{"compound": "Nb3In", "space_group": "P4/mmm", "method": "LAK", "remark": "doubtful: it includes the strain energy of another functional's geometry", "heat of formation [eV/atom]": -0.1}
{"compound": "MgCd4S5", "space_group": "I-4", "method": "PBEsol+D3(BJ)", "remark": "doubtful: it includes the strain energy of another functional's geometry", "heat of formation [eV/atom]": -0.8}
{"compound": "LaRhSiN", "space_group": "P4/nmm, tetragonal", "method": "optB88-vdW", "heat of formation [eV/atom]": -1.3}
{"compound": "TiNb2AlC3", "space_group": "R3m", "method": "RPA@r2SCAN", "heat of formation [eV/atom]": -0.4}
{"compound": "In4TeSe2S", "space_group": "Pm, monoclinic", "method": "HSE06+D3(BJ)", "heat of formation [eV/atom]": -0.6}
{"compound": "NaO2F2", "space_group": "C2/m, monoclinic", "method": "DFT (LDA)", "heat of formation [eV/atom]": -1.4}
{"compound": "WCu2Ni", "space_group": "Pmmm, orthorhombic", "method": "DFT (r2SCAN)", "heat of formation [eV/atom]": 0.3}
{"compound": "BaPtAs2", "space_group": "P2/m, monoclinic", "method": "optB88-vdW", "heat of formation [eV/atom]": -0.9}
{"compound": "Ga5Sc3N8", "space_group": "P3m1, trigonal", "method": "r2SCAN+rVV10", "heat of formation [eV/atom]": -1.1}
{"compound": "Li3MgLa2Pd4", "space_group": "C222, orthorhombic", "method": "optB88-vdW", "heat of formation [eV/atom]": -0.6}
{"compound": "Na2Li2ZrO4", "space_group": "C2/m, monoclinic", "method": "r2SCAN+D3(BJ)-ATM", "remark": "doubtful: it includes the strain energy of another functional's geometry", "heat of formation [eV/atom]": -2.5}
{"compound": "Cu2CoSiS4", "space_group": "I-42m", "method": "DFT (LDA)", "remark": "not the ground state; doubtful: it includes the strain energy of another functional's geometry", "heat of formation [eV/atom]": -0.5}
{"compound": "YAuS2", "space_group": "R-3m, rhombohedral", "method": "MACE-MPA-0 (machine-learned potential)", "heat of formation [eV/atom]": -1.3}
{"compound": "RhCo5", "space_group": "P4/mmm", "method": "r2SCAN+rVV10", "heat of formation [eV/atom]": 0.0}
{"compound": "Ga3AlSbP3", "space_group": "Pm, monoclinic", "method": "DFT (LDA)", "remark": "doubtful: it includes the strain energy of another functional's geometry", "heat of formation [eV/atom]": -0.3}
{"compound": "Cs3Cd2Cl7", "space_group": "I4/mmm, tetragonal", "method": "r2SCAN+rVV10", "heat of formation [eV/atom]": -2.0}
{"compound": "VW2N3", "space_group": "Cm", "method": "DFT (LDA)", "remark": "doubtful: it includes the strain energy of another functional's geometry", "heat of formation [eV/atom]": -0.9}
{"compound": "SrCaFe4Ge4", "space_group": "Cmmm, orthorhombic", "method": "r2SCAN+rVV10", "heat of formation [eV/atom]": -0.3}
{"compound": "Cd5S2Se3", "space_group": "R3m, rhombohedral", "method": "DFT (LDA)", "heat of formation [eV/atom]": -0.6}
{"compound": "TiV2Mn3", "space_group": "P4/mmm, tetragonal", "method": "DFT-PBEsol", "heat of formation [eV/atom]": -0.3}
{"compound": "Sc2As", "space_group": "P4/nmm, tetragonal", "method": "r2SCAN+rVV10", "heat of formation [eV/atom]": -1.1}
{"compound": "KIrTe2", "space_group": "P-3m1, trigonal", "method": "optB88-vdW", "heat of formation [eV/atom]": -0.5}
{"compound": "CdY2PbO6", "space_group": "R3, rhombohedral", "method": "DFT (LDA)", "heat of formation [eV/atom]": -2.5}
{"compound": "Sc2CuAl", "space_group": "P4/mmm, tetragonal", "method": "hybrid DFT (HSE06)", "heat of formation [eV/atom]": -0.4}
{"compound": "orpiment (As2S3)", "space_group": "P21/c, monoclinic", "method": "rVV10", "heat of formation [eV/atom]": -0.3, "expt.": "formation enthalpy -91.61 kJ/mol (298 K, fluorine bomb calorimetry)"}
{"compound": "Sr2SnO4", "space_group": "P21/m, monoclinic", "method": "hybrid DFT (HSE06)", "heat of formation [eV/atom]": -2.2}
{"compound": "NaMgTeI", "space_group": "P3m1, trigonal", "method": "DFT-PBEsol", "heat of formation [eV/atom]": -1.1}
{"compound": "ScRhCu2", "space_group": "I4/mmm, tetragonal", "method": "DFT (r2SCAN)", "heat of formation [eV/atom]": -0.5}
{"compound": "In2HfO5", "space_group": "Cmcm", "method": "DFT (LDA)", "remark": "doubtful: it includes the strain energy of another functional's geometry", "heat of formation [eV/atom]": -2.6}
{"compound": "MoAl3", "space_group": "P63/mmc, hexagonal", "method": "PET-OMat-S (machine-learned potential)", "heat of formation [eV/atom]": -0.2}
{"compound": "ScSi2TaO8", "space_group": "I-4m2", "method": "DFT-PBEsol", "heat of formation [eV/atom]": -3.0}
{"compound": "Ca2PtPd", "space_group": "P4/mmm, tetragonal", "method": "PET-OMat-S (machine-learned potential)", "heat of formation [eV/atom]": -0.8}